Computed values

1. orthorhombic ordered W0.5Mo0.5O3 in Pmn21, orthorhombic, atomically thin sheet, 1L: DFT-LDA computed band-gap energy 1.16 eV
2. Mg3ZnO4 in R-3m: DFT (PBEsol) computed band-gap energy 3.02 eV
3. PbGeAs2 in Cm: r2SCAN meta-GGA computed band-gap energy 0.00 eV
4. Ni2CuSn in Ama2, (100) surface, 6.5 Å film: DFT (PBE) computed band-gap energy 0.00 eV
5. monoclinic TaWS4 in Cm, monoclinic: optB86b-vdW computed band-gap energy 0.00 eV
6. Nb in Im-3m, (001) surface, 4.9 Å film: DFT (PBE) computed band-gap energy 0.00 eV; vs measured: bulk Nb (Im-3m): band gap 0 eV (a metal, no gap)
7. α-CdSO4 in Pmn21, (100) surface, 6.6 Å film: HSE06 hybrid DFT computed band-gap energy 4.70 eV
8. In2GaAlAsP3 in Cm: DFT-LDA computed band-gap energy 0.89 eV
9. ZrGe2 in Cmcm: MS2 computed band-gap energy 0.00 eV; vs measured: band gap 0 eV (oC12 (ZrSi2), a metal, no gap)
10. α-CsCl, (110)-oriented surface, slab thickness = 5.8 Å: HSE06@PBE computed band-gap energy 5.59 eV; vs measured: bulk CsCl (Pm-3m): band gap 8.2 eV
11. orthorhombic AgAu2 in Immm, orthorhombic, (010)-oriented surface, slab thickness = 6.1 Å: DFT (PBEsol) computed band-gap energy 0.00 eV
12. monoclinic ordered In0.5Ga0.5Se0.5Te0.5 in Cm, monoclinic, atomically thin sheet, 2-layer: HSE06@PBE computed band-gap energy 1.36 eV
13. D022 TiAl3 in I4/mmm, tetragonal, (100)-oriented surface, slab thickness = 3.8 Å: r2SCAN meta-GGA computed band-gap energy 0.00 eV; vs measured: bulk TiAl3 (phase not stated): band gap 0 eV (metallic, no gap)
14. wurtzite BP in P63mc, hexagonal: DFT (PBEsol) computed band-gap energy 0.83 eV; vs measured: BP (zinc blende, F-43m): band gap 2.0 eV
15. alpha-Fe, (111)-oriented surface, slab thickness = 8.9 Å: DFT (PBEsol) computed band-gap energy 0.00 eV; vs measured: bulk Fe (Im-3m): band gap 0 eV (a metal, no gap)
16. trigonal WSSe in P3m1, trigonal: DFT (PBEsol) computed band-gap energy 0.40 eV; vs measured: WSSe (P3m1): optical gap 1.84 eV (film, 1 layer, photoluminescence band centre)